Calculations on CaHgOS in P6_3mc with DFT-r2SCAN yield a conduction-band effective mass of 0.22 m₀.
With TPSS, we obtain for pyrochlore lanthanum dititanate in Fd-3m a calculated Eg (direct) of 3.158 eV. Experiment gives La2Ti2O7 (monoclinic perovskite, P21) a band gap of 3.8 eV.
With DFT-PBE, we obtain for Hf3CoPd2Ge3 in Amm2 (same cell size and shape as Ti3CoPd2Ge3) a density of states N(E) averaged over approximately EF ± 0.2 eV of 0.556 states/eV per atom.
With DFT-PBE, we obtain for corundum-type vanadium sesquioxide (uniaxial strain ∥ [1-100]: -1%) an average volume per atom of 9.8 Å^3/atom. Experiment gives unstrained V2O3 (R-3c) a volume of 9.86 Å³/atom (diffraction).
With DFT-PBE, we obtain for ZrRuSi in P-62m (-3% equibiaxial strain in (0001)) a lattice strain perpendicular to the (0001) planes of 3.456 %.
Calculations on Ba2H3NO6 in P-62m with PBE+D4 yield a calculated Eg (direct) of 2.699 eV.
With MACE-MPA-0 (machine-learned potential), we obtain for Ga3Al4P7 in R3m (R3m site ordering, fraction of unlike pairs = 43%) a formation energy of -0.54 eV per atom.
With optB88-vdW, we obtain for WMoN2 in P-3m1 (uniaxial strain ∥ [0001]: -1%) an average volume per atom of 10.2 Å^3/atom.
With PET-OMat-S+D3(BJ) (machine-learned potential), we obtain for WMo2S4Se2 in Cm (uniaxial strain ∥ [010]: -0.75%) an elastic strain energy of 0.601 meV/atom and a longitudinal stress in uniaxial tension (+) or compression (−) of -1.433 GPa.
With DFT-PBEsol, we obtain for Pd2SnSi in Pmn2_1 a formation energy of -0.59 eV per atom.
With PW91, we obtain for willemite-II silicon nitride an average volume per atom of 9.8 Å^3/atom. As measured, Si3N4 (P63/m) has a volume of 10.40 Å³/atom (295 K, diffraction).
Calculations on CoCu in P-6m2 with PBE+SOC yield a calculated band gap of 0.00 eV.
With PET-OMAD-S (machine-learned potential), we obtain for Mg2ZnO3 in P-3m1 (+2% uniaxial strain along [0001]) a lowest zone-center optical phonon frequency (negative if imaginary) of 136.8 1/cm.
Calculations on cubic PbHfO3 in Pm-3m (started as Pmmm) with DFT-PBE yield a formation energy of -2.47 eV per atom.
Calculations on CuInAl4S8 in R3m (-0.5% equibiaxial strain in (11-20)) with DFT-PBE yield an elastic strain energy of 0.527 meV/atom and an average in-plane stress (σxx + σyy)/2 (tensile > 0) of -0.821 GPa.
Calculations on Sc2GaAlO6 in Cm (same cell size and shape as In2GaAlO6) with DFT-r2SCAN yield a conduction-band effective mass of 0.46 m₀.
With r2SCAN0, we obtain for Cd2Hg2ZnS5 in Imm2 a calculated band gap of 2.37 eV.
With PET-OMat-S (machine-learned potential), we obtain for ilmenite-type magnesium metastannate (5 GPa) an enthalpy with the R32 phase taken as zero of -12.91 meV/atom.
With rVV10, we obtain for Ga2NP in P-3m1 an average volume per atom of 14.1 Å^3/atom.
With DFT (LDA), we obtain for Mg2AsI in P3m1 ((10-10)-plane biaxial strain: -2.25%, cell clamped out of plane) a calculated band gap of 1.52 eV.
With DFT-PBEsol, we obtain for SnWO5 in Pmn2_1 a formation energy of -1.87 eV per atom.
Calculations on gaspéite (nickel carbonate) with DFT-PBE yield an average volume per atom of 9.2 Å^3/atom. In the lab, it shows a volume of 9.05 Å³/atom (diffraction).
Calculations on ReMoO6 in P4mm with DFT-PBE (remark: without LO-TO splitting) yield an ω_max(Γ) of 910 1/cm.
Calculations on Sn2SSe3 in P3m1 (same cell size and shape as W2SSe3) with r2SCAN+D3(BJ) yield a calculated band gap of 0.00 eV.
Calculations on Zn2InAl3O8 in Cm with DFT-PBE yield a minimum distance from O to its nearest neighbors of 1.827 Å and a longest O–neighbour distance in the first coordination sphere of 2.232 Å.
Calculations on zinc sulfide in P6_3/mmc (same cell size and shape as NiS) with DFT-PBE yield a lowest zone-center optical phonon frequency (negative if imaginary) of 125.3 1/cm.
With DFT-PBEsol, we obtain for Mg2PCl in R3m a cell length a of 4.235 Å, a c-axis lattice parameter of 19.16 Å, a ρ_calc of 1.925 g cm⁻³ and a mean nearest-neighbour distance of 2.460 Å.
With PET-OMat-S+D3(BJ) (machine-learned potential), we obtain for SnMoS4 in P-6m2 (+4.5% uniaxial strain along [0001]) a lowest zone-center optical phonon frequency (negative if imaginary) of 21.11 1/cm.
Calculations on ScAl3O6 in Cm with optB86b-vdW (remark: doubtful) yield a conduction-band effective mass of 1.66 m₀.
With DFT-PBE, we obtain for β-germanium nitride (initial structure: P63/m) an average volume per atom of 12.7 Å^3/atom.
Calculations on MnCoPd2 in Pmmm (uniaxial strain ∥ [001]: +1%) with MACE-MPA-0 (machine-learned potential) yield an average volume per atom of 14.3 Å^3/atom.
With DFT-PBEsol, we obtain for 4H-silicon carbide in P6_3mc (+3% equibiaxial strain in (0001)) a lowest zone-center optical phonon frequency (negative if imaginary) of 188.4 1/cm and a ⟨ε∞⟩ of 7.369. Experiment gives unstrained SiC (4-layer polytype, P63mc) an electronic permittivity of 6.78 (along c, fit to measured refractive indices).